Calculated properties

r2SCAN+SOC predicts that Co$_2$PdAl$_3$ [P$\bar{3}$m1] has a DOS within ~0.4 eV of E$_F$ of 0.291 states/eV per atom, a largest single-site spin moment (m$_{max}$) of 0.964 μB and a largest orbital moment magnitude on any atom of 0.029 μB. DFT (r2SCAN) predicts that Ga$_5$AlN$_6$ [Cmmm] (under biaxial strain of -1% in the (001) plane) has a longest Al–X distance (X = first-shell neighbor) of 2.115 angstrom and an out-of-plane strain normal to (001) of 0.997 %. Measurements on HfO2 (P21/c) find a volume of 11.53 Å³/atom (diffraction). TM gives tetragonal HfO$_2$ an average volume per atom of 11.0 Å^3/atom. DFT (r2SCAN) predicts that In3Ga3Sb2As4 [Cm] has a ΔE$_f$ of -0.31 eV per atom. HISS predicts that NbPt [P2/m] (fixed NbCu cell) has a DOS within ~0.2 eV of E$_F$ of 0.324 states/eV per atom. rev-vdW-DF2 gives RuAl$_2$ [Fddd] (under biaxial strain of +1% in the (100) plane) a softest optical mode frequency at q = 0 (negative if unstable) of 127.5 cm⁻¹. DFT (PBEsol) predicts that MgHg$_2$Zn$_3$O$_6$ [P3m1] has an average volume per atom of 13.3 Å^3/atom. r2SCAN+rVV10 predicts that Sr$_3$Ca$_3$As$_4$P$_2$ [P$\bar{6}$2m] has a ΔE$_f$ of -1.28 eV per atom. PET-OMat-S (machine-learned potential) predicts that BAlNAs [R3m] has a ΔE$_f$ of -0.17 eV per atom. r2SCAN+D3(BJ) predicts that Pd$_3$SeS$_5$ [R3] has a D$_{calc}$ of 5.795 g/cm^3, a mean nearest-neighbour distance of 2.406 angstrom, a length of lattice vector a of 6.213 angstrom, a lattice parameter c of 14.36 angstrom and an average of the 6 shortest interatomic distances from the Pd site of 2.414 angstrom. DFT (PBEsol) gives Li$_3$Nb$_3$Fe$_2$OsSn$_3$ [Imm2] a transverse acoustic velocity v$_T$ in polycrystalline form of 2.968 km/s and an elastic Debye temperature θ$_D$ of 403.2 K. MACE-MPA-0 (machine-learned potential) gives In$_2$SbGaAlAs$_5$ [Cm] a ΔE$_f$ of -0.17 eV per atom. DFT (LDA) gives Rb$_2$ScInI$_4$Br$_2$ [P$\bar{1}$] a theoretical E$_g$ of 1.69 eV. Experiment gives SrTe (Fm-3m) at ambient pressure a smallest direct gap of 3.6 eV (optical spectroscopy). hybrid DFT (HSE06) gives SrTe [P6$_3$/mmc] (at 3 gigapascals) a theoretical lowest direct bandgap of 2.722 eV. hybrid DFT (HSE06) gives ordered Ir$_3$Si$_{0.5}$Ge$_{0.5}$ [I$\bar{4}$2m] (+2.25% strain applied along the [001] axis) (remark: without LO-TO splitting) a highest optical phonon frequency at Γ of 388 cm⁻¹. DFT (PBEsol) gives Zn2PN3 [Cmc21] (+2% uniaxial strain along [100]) (remark: without LO-TO splitting) a highest optical phonon frequency at Γ of 957 cm⁻¹.